We ran DFT-PBEsol on MgPbHg$_2$S$_4$ in Cm and found that its lowest zone-center optical phonon frequency (negative if imaginary) is 18.44 cm-1.

We ran DFT (r2SCAN) on LiCd2AlS4 in I-42m and found that its average electron effective mass is 0.25 m0.

When Lu3ScSe3O4 in Amm2 is calculated with r2SCAN+D3(BJ)-ATM (remark: doubtful: the k-mesh, or the interpolation on it, may be too coarse), the average electron effective mass is 0.09 m0.

When N (nitrogen) in P6$_3$/mmc (ε_[11-20] = +1.5%, uniaxial) is calculated with HSE06+D3 (remark: without LO-TO splitting), the highest phonon wavenumber at q = 0 (without LO–TO splitting) is 2556 cm-1. Experiment gives unstrained N2 (Pa-3) a highest zone-centre phonon of 2328 cm⁻¹ (Raman).

We ran DFT (LDA) on SrCaZnS$_3$ in C2/c and found that its calculated band gap is 1.9 eV.

When WRu2Ir in Cmcm is calculated with r2SCAN+SOC, the volume per atom is 14 Å³/atom.

We ran RS-DDH on Rb$_2$PdOSe in Imm2 (strained +3.6% in shear between [010] and [001]) and found that its calculated direct band gap is 3.204 eV.

We ran DFT-PBEsol on SrRuGe$_3$ in I4mm and found that its lowest zone-center optical phonon frequency (negative if imaginary) is 102.9 cm-1, its ρ$_{ph}$(300 K) in the ab plane is 43.62 μΩ-cm, its phonon-limited resistivity along the c axis at 300 K is 50.01 μΩ-cm, its EPC constant λ is 0.624 and its electronic mean free path ℓ at 300 K is 4.011 nm.

When PtSb2 in Fm-3m is calculated with DFT-PBEsol, the volume per atom is 23 Å³/atom. In experiments on PtSb2 (Pa-3), the volume is 22.28 Å³/atom (diffraction).

We ran PET-OMat-S (machine-learned potential) on D022 Pd$_3$In (ε_[110] = +0.75%, uniaxial) and found that its volume per atom is 16 Å³/atom.

When YFe$_2$Ge$_2$ in I4/mmm is calculated with GAM (remark: doubtful: it relaxed to a cell whose proportions differ from the given one's by over 8%), the net magnetization is 1.0 Bohr magnetons per atom.

We ran DFT (r2SCAN) on Zr$_2$TaNbGe$_2$ in Immm (-3% (001) biaxial strain) (remark: without LO-TO splitting) and found that its highest phonon wavenumber at q = 0 (without LO–TO splitting) is 300 cm-1.

We ran evGW0@r2SCAN on CsZnTlF4 in I4mm and found that its calculated band gap is 7.2 eV.

We ran hybrid DFT (HSE06) on ordered Hg$_{0.5}$Cd$_{0.5}$S in Cm (lattice fixed to that of HgZnS$_2$) (remark: doubtful: this method may have relaxed the cell to another structure than the given one) and found that its calculated direct band gap is 1.403 eV.

When Cs2K2H3Br in Pmmm is calculated with PET-MAD-S 1.6 (machine-learned potential), the Debye temperature from elastic constants is 171.0 K.

We ran hybrid DFT (HSE06) on Sc$_2$Rh$_6$B in Fm-3m (remark: without LO-TO splitting) and found that its highest phonon wavenumber at q = 0 (without LO–TO splitting) is 614 cm-1.

We ran rVV10 on Sn$_2$S$_3$ (tin sesquisulfide) in P-3m1 (lattice fixed to that of Sn$_2$Se$_3$) and found that its lowest zone-center optical phonon frequency (negative if imaginary) is 36.83 cm-1.

We ran rVV10 on In$_2$SrCl$_2$Br$_2$ in C2/m (remark: without LO-TO splitting) and found that its highest phonon wavenumber at q = 0 (without LO–TO splitting) is 202 cm-1.

We ran DFT (r2SCAN) on CdTe (cadmium telluride) in P6$_3$/mmc and found that its density is 6.971 g/cm3, its mean nearest-neighbour distance is 3.058 Å, its a is 4.319 Å, its length of lattice vector c is 7.078 Å and its mean distance d$_{avg}$ of the 6 nearest atoms from the Cd site is 3.058 Å. In experiments on CdTe (F-43m), the density is 5.85 g/cm³ (300 K).

We ran DFT (r2SCAN) on Hf$_4$RuAlC$_2$ in P-6m2 and found that its ρ$_{ph}$(300 K) in the ab plane is 58.17 μΩ-cm, its phonon-limited resistivity along the c axis at 300 K is 97.78 μΩ-cm, its EPC constant λ is 0.661 and its electronic mean free path ℓ at 300 K is 3.092 nm.

We ran optB88-vdW on ZrTiGe2O8 in Immm (at 5 GPa) (remark: without LO-TO splitting) and found that its highest phonon wavenumber at q = 0 (without LO–TO splitting) is 816 cm-1.

When Mg$_2$Zn$_2$TeS$_3$ in Cm is calculated with SevenNet-0 (machine-learned potential), the bulk modulus B$_0$ is 52 GPa.

When Cs$_2$SrPb$_2$Se$_2$S$_2$ in C2/m is calculated with DD-PBE0, the calculated band gap is 2.4 eV.

We ran DFT-PBEsol on SrAgCu$_2$ in R-3m and found that its ρ(300 K) is 11 μΩ-cm.